Calculated properties

r²SCAN run on TiReSi [P-62m] finished: magnetization M = 0.0 μ_B/atom
r²SCAN run on ReCl4 [Pm-3m] finished: density ρ = 5.19 g/cm^3, E_coh = 2.68 eV per atom, density of states at the Fermi level = 0.83 per eV per atom
r²SCAN run on RbPdAuCl4 [P-1] finished: computed minimum direct band gap = 0.27 eV
r²SCAN run on KSi2As3 [C2/m] finished: density ρ = 3.28 g/cm^3, decomposition energy (negative if stable) = 38 meV per atom, E_coh = 3.44 eV per atom
r2SCAN+rVV10 run on CoP3 [Im-3] finished: magnetization M = 0.0 μ_B/atom
HSE run on AuI2Cl [Cm] finished: computed band gap = 1.6 eV
r2SCAN+U run on La2CrOI6 [P2_1/m] finished: V/N = 49 Å3/atom
GGA-PBE run on BaFeO2F [C222_1] finished: magnetization M = 0.0 μ_B/atom
r2SCAN+rVV10 run on SbAs7 [R3] finished: heat of formation = 0.0 eV per atom
r²SCAN run on half-Heusler TiIrAs [F-43m] finished: magnetization M = 0.0 μ_B/atom
PBEsol+DMFT at 600 K, paramagnetic run on Ca2MnO3 [C2/m], double counting: following, kelvin: 600 finished: PM-phase electronic gap within DMFT = 4.8 eV, largest PM-state long-lived site magnetic moment along one axis calculated with DMFT = 4.9 Bohr magnetons, largest equal-time local moment ⟨m_z²⟩^(1/2) from dynamical mean-field theory (DMFT) = 4.88 Bohr magnetons
r²SCAN run on Sr2CoO3F [P-1] finished: computed minimum direct band gap = 0.86 eV
HSE run on Cs2LiYBi2 [Ibam] finished: computed band gap = 1.4 eV
GGA-PBE run on SrNiO2 [Cmcm] finished: maximum magnetic moment on an individual atom = 0.41 Bohr magnetons, μ_0M = 0.10 T, magnitude of the spin polarization at the Fermi level = 43 %, min(E_non-FM) − E_FM = 0.0 meV per magnetic atom
r²SCAN run on Ti2MoCo9 [R3m] finished: magnetization M = 0.6 μ_B/atom
r²SCAN run on TlCa2BiO6 [P21/c] finished: magnetization M = 0.0 μ_B/atom
r²SCAN run on HgV2O6 [C2/m] finished: computed minimum direct band gap = 2.80 eV
r²SCAN run on TlZnVO4 [R3] finished: density ρ = 5.16 g/cm^3, E_coh = 4.79 eV per atom
r2SCAN+U+rVV10 run on CoO(OH) [R3m] finished: magnetization M = 0.0 μ_B/atom
r²SCAN run on Cs2FeVO5 [P2_1] finished: computed band gap = 2.6 eV
r2SCAN+rVV10 run on CsFeSbBr6 [P-1] finished: V/N = 34 Å3/atom
GGA-PBE run on ceria (CeO2) finished: V/N = 14 Å3/atom [observed: volume 13.20 Å³/atom (diffraction)]
HSEsol run on KSbS2 [C2/c] finished: V/N = 29 Å3/atom
r2SCAN+rVV10 run on CaMnVTe3 [P-6m2] finished: maximum magnetic moment on an individual atom = 4.44 Bohr magnetons, μ_0M = 0.00 T, min(E_non-FM) − E_FM = -102 meV per magnetic atom